First-principles data

Measurements on unstrained AuUSb2 (P4/nmm) find a saturation moment per atom of 0.2 μB (1.9 K, spontaneous magnetization).
Q: What does HSEsol give for AuUSb₂ in P4/nmm (+3% equibiaxial strain in (001))?
A: The total magnetic moment per atom is 0.0 μB per atom.

Q: What does DFT (LDA) give for Os₃Ge in Pm3̄m?
A: The total magnetic moment per atom is 0.0 μB per atom.

Q: What does WC give for Pt₅Co in Cmmm?
A: The total magnetic moment per atom is 0.6 μB per atom.

Task: estimate the DFT-r2SCAN result for Mn₃BaO₄ in Cmmm (fixed BaCu₃O₄ cell) (remark: doubtful).
Answer: total magnetic moment per atom 1.4 μB per atom

Q: What does DFT (LDA) give for Fe₂LiB₂ in I4/mmm (fixed MgFe₂B₂ cell)?
A: The total magnetic moment per atom is 0.0 μB per atom.

Q: What does DFT-PBEsol give for Gd₂SbO₂ in I4/mmm (fixed Sc₂SbO₂ cell)?
A: The total magnetic moment per atom is 2.8 μB per atom.

Q: What does DFT-HSE06 give for PtCrF₆ in P3̄1c (fixed CoPtF₆ cell)?
A: The total magnetic moment per atom is 0.5 μB per atom.

Q: What does DFT-PBEsol give for Ga₄Ni₅Mn in P4/mmm (P = 10 GPa)?
A: The total magnetic moment per atom is 0.4 μB per atom.